Calculated properties

Formula; Symmetry; System; Functional; Remark; Result; lab value
LiLu4InS8; F-43m, No. 216; -; PBE+rVV10L; -; volume 23.6 Å³/atom; -
WMoO6; P4/n; -2.25% uniaxial strain along [100]; PET-OMat-S (machine-learned potential); -; volume 13.9 Å³/atom; -
Gd2AuAl6Si4; R-3m, No. 166; -; PBE+U; -; "lattice constant a 4.215 Å; lattice constant c 50.85 Å"; a = 4.175, c = 50.593 Å (293 K, diffraction)
YNbO4; Pnna, No. 52; fixed BiNbO4 cell; PBEsol; -; highest zone-centre vibration of the computed cell 790.6 cm⁻¹; -
ordered Sn0.5Ge0.5Se2; -; 2D sheet; RPBE+SOC; -; ionization energy 5.62 eV; -
ScGaO3; R-3, No. 148; fixed InGaO3 cell; HSE06; -; calculated smallest direct gap 5.622 eV; -
BaPbTi2O6; Pmm2; -; SevenNet-0 (machine-learned potential); -; volume 14.1 Å³/atom; -
ZrNbFe2; Amm2, No. 38; -; rSCAN; doubtful: it includes the strain energy of another functional's geometry; formation energy 0.23 eV/atom; -